Computed values

Compound	Space group	System	Method	Calculated E_gap [eV]	lab value
BaFCl	P4/nmm, No. 129	-	PBE0	7.55	-
NbOCl3 (niobium(V) oxychloride)	P42/mnm, No. 136	under 1.5 GPa pressure	rev-vdW-DF2	2.31	-
rock-salt cadmium telluride	Fm-3m, No. 225	(001)-plane biaxial strain: -4.5%	DFT-PBEsol	0.00	unstrained CdTe (cubic, F-43m): band gap = 1.44 eV (direct)
cubic potassium fluorosilicate	-	under biaxial strain of +3% in the (001) plane, other dimensions fixed	B3LYP	9.25	unstrained K2SiF6 (Fm-3m): optical gap = 9.6 eV (powder, 7.3 K, exciton peak in synchrotron VUV luminescence excitation spectrum)
In2Au2O3S3	C2	-	HSE06@PBE	0.97	-
HfZrO4 (HZO)	R-3m, No. 166	-	DFT-PBEsol	3.43	-
Sn2Ge2SSe3	Pm	-	rev-vdW-DF2	0.52	-
LaAlGe (lanthanum aluminum germanide)	I41md, No. 109	[110] axis strained uniaxially by +1.5%	RPBE+D3	0.00	unstrained LaAlGe (body-centred tetragonal, LaPtSi type, I41md): band gap = 0 eV (metallic, no gap)
CdSiMoO6	P312	+3.6% uniaxial strain along [1-100]	HSE06@PBE	3.50	-
wurtzite magnesium telluride	-	(0001)-plane biaxial strain: +1%	DFT-HSE06	3.02	unstrained MgTe (β, wurtzite, P63mc): band gap = 3.49 eV (direct)
In2GaAs3	Imm2, No. 44	(001)-plane biaxial strain: +1%	DFT-PBE	0.00	-
Hf2ZrTaSe8	-	sheet, +1% uniaxial strain in its plane, at right angles to a shortest lattice vector, other dimensions held	WC	0.00	-
Al4PAs2Sb	Pmm2	-	PBE+D4	0.71	-
Cd3S2Te	C2/m, No. 12	-	DFT-PBE	0.00	-
SnWO5	Pm, No. 6	-	GW (G₀W₀@PBE)	1.87	-
WMo3S8	Imm2, No. 44	-	DFT (LDA)	0.85	-
PbTiO3 (PTO)	Amm2, No. 38	-	optB88-vdW	2.27	-
ZnGa2S4 (zinc thiogallate)	Fd-3m, No. 227	-	DFT-PBEsol	1.29	-
Cd2SnGeO6	R3, No. 146	-	B3LYP	2.57	-
GeSi2O6	C2	-0.75% uniaxial strain along [001]	DFT-PBEsol	4.53	-
α-LiFeO2-type lithium indium oxide	-	-	LDA+SOC	1.89	optical gap = 4.0 eV (from a Tauc plot, at an unstated temperature, by diffuse reflectance, on a powder)
TiCr3Al2C2	P3m1, No. 156	under +3.38% shear between [1-100] and [11-20]	rSCAN	0.00	-
HfNiGe	F-43m, No. 216	-	GW (G₀W₀@LDA)	0.95	-
β-MoNi4	-	-	DFT-r2SCAN	0.00	band gap = 0 eV (metallic, no gap)